Simulation summary

Within DFT (r2SCAN), wurtzite SiGe is found to have an atomic volume of 21.4 Å³ per atom.
CoCu (P2/m) was studied in MACE-MPA-0 (machine-learned potential), where its E$_{f}$ equals 0.15 eV atom⁻¹.
Within SevenNet-l3i5 (machine-learned potential), CsTlSnF6 (P3m1) is found to have an E$_{f}$ of -2.56 eV atom⁻¹.
Within DFT (PBEsol), MgCu$_{6}$Zn (P4/mmm) is found to have an atomic volume of 12.3 Å³ per atom.
CaMgSi (Pnma) (-2.25% biaxial strain in the (001) plane, other dimensions held) was studied in DFT (PBEsol), where its energy difference ΔE with respect to the unstrained lattice equals 10.22 meV atom⁻¹ and its half-trace of the in-plane stress tensor (compression negative) equals -3.364 GPa.
ThRu3Si2 (P6/mmm) was studied in PET-OMat-S (machine-learned potential), where its wavenumber of the lowest-lying optical phonon at the Brillouin zone centre (negative if imaginary) equals 13.59 cm^-1.
WSSe (R3m) was studied in GFN1-xTB (tight binding), where its atomic volume equals 17.5 Å³ per atom.
Ti$_{3}$IrSi$_{4}$ (Pm) (+1.6% biaxial strain in the (001) plane) was studied in PET-OMat-S (machine-learned potential), where its atomic volume equals 14.7 Å³ per atom.
Within DFT (PBE), FeCuIr$_{4}$Se$_{8}$ (F$\bar{4}$3m) (+0.5% uniaxial strain along [001]) (remark: not the ground state) is found to have an atomic volume of 20.4 Å³ per atom.
InB$_{2}$P$_{3}$ (P$\bar{6}$m2) was studied in PET-OMAD-S (machine-learned potential) (remark: doubtful: it includes the strain energy of another functional's geometry), where its E$_{f}$ equals 0.24 eV atom⁻¹.
Experimentally, ZnS (phase not stated) has a formation enthalpy of -205.98 kJ/mol (298.15 K). ZnS (P63/mmc) was studied in DFT (PBE), where its E$_{f}$ equals -0.68 eV atom⁻¹.
KInP$_{2}$S$_{7}$ (C2) (+3% biaxial strain in the (010) plane, other dimensions held) was studied in DFT (r2SCAN), where its electron effective mass m* equals 1.31 m_0.
MnAg (Pm$\bar{3}$m) was studied in SevenNet-l3i5 (machine-learned potential) (remark: not the ground state), where its elastic constant C$_{11}$ equals 114.8 GPa, its elastic constant C$_{12}$ equals 124.5 GPa and its elastic constant C$_{44}$ equals 62.00 GPa.
Measurements on CeO2 (Fm-3m) find a smallest direct gap of 3.27 eV (cubic fluorite, powder, UV-vis absorption). ceria (CeO$_{2}$) (Fm$\bar{3}$m) was studied in hybrid DFT (HSE06), where its calculated minimum direct band gap equals 3.764 eV.
Within DFT (PBEsol), Au$_{3}$Ag$_{3}$Sn$_{2}$ (Pmm2) (on the lattice of Ni3Ag3Sn2) is found to have a density of states within about 0.2 eV of the Fermi energy of 0.240 states/eV per atom.
Zn$_{4}$Bi$_{2}$S (P4/mmm) was studied in DFT (PBEsol), where its density of states within about 0.2 eV of the Fermi energy equals 0.382 states/eV per atom.
LiV$_{2}$O$_{4}$ (Imma) was studied in DFT (r2SCAN), where its maximum local spin moment equals 1.460 μB.
In the lab, SbI3 (R-3) shows a volume of 42.20 Å³/atom (diffraction). SbI3 (P63) was studied in PET-MAD-S 1.6+D3(BJ) (machine-learned potential), where its atomic volume equals 41.0 Å³ per atom.
Within DFT (PBE), BaBPF$_{10}$ (P$\bar{6}$2m) is found to have an atomic volume of 15.6 Å³ per atom.
Ba$_{2}$TiTaO$_{6}$ (P4/mmm) (+0.5% biaxial strain in the (001) plane) was studied in DFT (PBEsol), where its calculated E$_{g}$ equals 0.00 eV.
Within DFT (PBEsol), CsGeBr$_{2}$I (Amm2) (remark: without LO-TO splitting) is found to have a highest optical phonon frequency at Γ of 128 cm^-1.
Measurements on FeSe (P4/nmm) find a volume of 19.68 Å³/atom (293 K, diffraction). Within r²SCAN+rVV10, β-FeSe (P4/nmm) (remark: doubtful: the cells may be in different spin or electronic states, so their differences needn't come from the stated change) is found to have an atomic volume of 18.1 Å³ per atom.
W$_{4}$MoN$_{5}$ (Cm) was studied in LDA (VWN), where its density of states within about 0.2 eV of the Fermi energy equals 0.528 states/eV per atom.
Within DFT (LDA), WSn$_{2}$S$_{2}$Se$_{4}$ (P3m1) is found to have a density of states within about 0.2 eV of the Fermi energy of 0.217 states/eV per atom.
La$_{2}$O$_{2}$Te (I4/mmm) was studied in MS2, where its calculated E$_{g}$ equals 2.25 eV.
Cd7S5Se2 (R3m) (-3% biaxial strain in the (0001) plane) was studied in MACE-MPA-0 (machine-learned potential), where its energy difference ΔE with respect to the unstrained lattice equals 12.80 meV atom⁻¹ and its half-trace of the in-plane stress tensor (compression negative) equals -2.554 GPa.
Cd$_{3}$Se$_{2}$Te (P3m1) (+0.75% uniaxial strain along [0001]) was studied in DFT (PBE), where its calculated E$_{g}$ equals 0.17 eV.
InAlP$_{2}$ (P3m1) was studied in DFT (PBEsol) (remark: without LO-TO splitting), where its highest optical phonon frequency at Γ equals 410 cm^-1.
cubic perovskite SrNbO3 (Pm-3m) was studied in RPBE, where its D(E$_{F}$) equals 0.237 states/eV per atom.
YScGaN3 (Pm) was studied in MACE-MPA-0 (machine-learned potential), where its atomic volume equals 12.4 Å³ per atom.
Within MACE-MPA-0+D3(BJ) (machine-learned potential), In$_{7}$BP$_{6}$As$_{2}$ (Pm) is found to have an atomic volume of 24.5 Å³ per atom.
Experimentally, GaN (P63mc) has a volume of 11.52 Å³/atom (diffraction). Within DFT (PBE), zinc-blende GaN (F$\bar{4}$3m) is found to have an atomic volume of 12.2 Å³ per atom.